Computed values

r²SCAN gives Ga substituting for Zn in Mg3ZnO4 [Imm2] (1 in 4) a substitution energy E_sub of 1.10 eV.

LDA gives the cubic CuAg2Mg(110) surface [Fm-3m] (11.1 Å film) a near-Fermi-level density of states (DOS, window half-width ≈ 0.2 eV) of 0.329 states/eV per atom.

PBEsol predicts that a Ga atom occupying a Cd lattice site (GaCd) in chalcopyrite cadmium tin diarsenide [I-42d] (1 in 8) (remark: doubtful) has a substitution energy E_sub of -0.06 eV.

r²SCAN predicts that tetragonal SrTe3 [P-421m] (remark: without LO-TO splitting) has an ω_max(Γ) of 167 cm⁻¹.

r2SCAN+D3(BJ) gives a neutral Se vacancy (site 5 of 5) in ZrTa2Pt2Se10 [P-3m1] (45-atom cell, from the pure elements) a formation enthalpy of 2.06 eV.

EAM (force field) predicts that CuAl11 [C2/m] (remark: without LO-TO splitting) has an ω_max(Γ) of 294 cm⁻¹.

MACE-MPA-0+D3(BJ) (machine-learned potential) gives HfSeHBr [R3m] a single-crystal elastic constant C44 of 10.36 GPa and an isotropic Poisson ratio (VRH) of 0.270.

HSE06 gives Be substituting for Ir in NbIr [P4/mmm] (1 in 16) a near-Fermi-level density of states (DOS, window half-width ≈ 0.4 eV) of 0.620 states/eV per atom.

PET-OMAD-S (machine-learned potential) predicts that neutral H at an interstitial site (H_i) in tetragonal In5RhSc [P4/mmm] (28-atom cell, from the pure elements) has a formation enthalpy of 0.45 eV.

r²SCAN gives tetragonal Zr4HfC5 [I4/mmm] a cell length a of 3.322 Å, a c of 23.47 Å, a volumetric mass density of 7.734 g/cm^3, a mean nearest-neighbor separation of 2.337 Å and a minimum distance between any two atoms of 2.325 Å.

In experiments on Sn2CsBr5 (I4/mcm), the band gap is 3.3 eV (powder, diffuse reflectance). HSE06 predicts that tetragonal Sn2CsBr5 [I4/mcm] has a computed electronic band gap of 3.21 eV.

HSE12s gives a Si atom occupying an Al lattice site (SiAl) (5-fold site) in monoclinic Al3Ag2La2 [C2/m] (1 in 12) a near-Fermi-level density of states (DOS, window half-width ≈ 0.4 eV) of 0.501 states/eV per atom.

LDA predicts that a neutral In vacancy (next to 1 Ga, 7 In and 5 Mg) in Mg6In8Ga [R-3] (30-atom cell) has a near-Fermi-level density of states (DOS, window half-width ≈ 0.4 eV) of 0.413 states/eV per atom.

HSE06 predicts that the tetragonal SrTe2(100) surface [I4/mcm] (13.8 Å film) has a computed minimum direct band gap of 1.825 eV.

WC gives the trigonal Sn2SrSe3(10-10) surface [P-3m1] (11.1 Å film) a computed minimum direct band gap of 0.534 eV.

r²SCAN gives tetragonal Al4ScY5 [P4/mmm] an E_form of -0.36 eV atom⁻¹.

GW (G0W0@r2SCAN) gives a P atom occupying a N lattice site (PN) (site 1 of 4) in monoclinic Al3InN4 [P21] (1 in 16) a computed largest gap near EF of 3.655 eV and a computed energy gap between occupied and unoccupied states of 3.655 eV.

LDA predicts that a Sb atom occupying a Sn lattice site (SbSn) in tetragonal cobalt distannide [I4/mcm] (1 in 16) has a near-Fermi-level density of states (DOS, window half-width ≈ 0.4 eV) of 0.564 states/eV per atom.

LDA predicts that monoclinic C3N2H4I [C2/m] (remark: doubtful) has a reciprocal of the direction-averaged inverse hole effective mass of 2.651 m_0.

LDA predicts that chromium gallium carbide MAX phase [P63/mmc] has a near-Fermi-level density of states (DOS, window half-width ≈ 0.4 eV) of 0.877 states/eV per atom.

r²SCAN predicts that the neutral Pt self-interstitial (Pt_i) in trigonal Al6CuNiPt2 [P3m1] (30-atom cell) has a near-Fermi-level density of states (DOS, window half-width ≈ 0.4 eV) of 0.201 states/eV per atom.

SOGGA gives the rhombohedral ZrCaP2(11-20) surface [R3m] (3.8 Å film) an IP of 4.40 eV.

r²SCAN predicts that a P atom occupying a Ru lattice site (PRu) in triclinic RuLaBa2O6 [P-1] (1 in 4) (remark: not the ground state) has a substitution energy E_sub of -2.68 eV.

PBEsol+DMFT gives cubic Fe4BaSb12 [Im-3] a maximum dynamically screened moment of a d shell in the paramagnetic state of 0.527 μB and a largest equal-time local magnetic moment of any d shell of 1.692 μB.

vdW-DF3-opt1 predicts that a Sb atom occupying a Bi lattice site (SbBi) (next to 6 Te) in trigonal GeBi4STe6 [P-3m1] (1 in 12) (remark: doubtful: it includes the strain energy of another functional's geometry) has a substitution energy E_sub of 0.24 eV.

PET-OMAD-S (machine-learned potential) predicts that the anti-B-sesquioxide-type trimagnesium dinitride(100) surface (15.3 Å film) (remark: doubtful: this method may have relaxed the cell to another structure than the given one) has a surface energy of 1.41 J/m2.

LDA predicts that cubic InRhRuTi [F-43m] (remark: doubtful: it includes the strain energy of another functional's geometry) has an E_form of -0.56 eV atom⁻¹.

When undoped GeO2 (rutile, P42/mnm) is measured, the band gap is 4.68 eV. vdW-DF-cx gives a Te atom occupying an O lattice site (TeO) in rutile germanium(IV) oxide [P42/mnm] (1 in 32) a computed largest gap near EF of 0.596 eV and a computed energy gap between occupied and unoccupied states of 0.596 eV.

r2SCAN+D3(BJ) gives a neutral Se vacancy defect (VSe) (site 5 of 6) in trigonal Ga8TeSe6S [P3m1] (48-atom cell, from the pure elements) a formation enthalpy of 3.28 eV.

PET-OMat-S (machine-learned potential) gives tetragonal U4Sb4BiAs3 [I-42m] a vt (polycrystal) of 1.824 km/s and a θD^el of 206.8 K.

HSE06 gives BaCF [C2/m] a computed largest gap near EF of 4.611 eV and a computed energy gap between occupied and unoccupied states of 4.611 eV.

HSE12s predicts that hexagonal Pd3Pt3Ti2 [P63/mmc] has a near-Fermi-level density of states (DOS, window half-width ≈ 0.4 eV) of 0.194 states/eV per atom.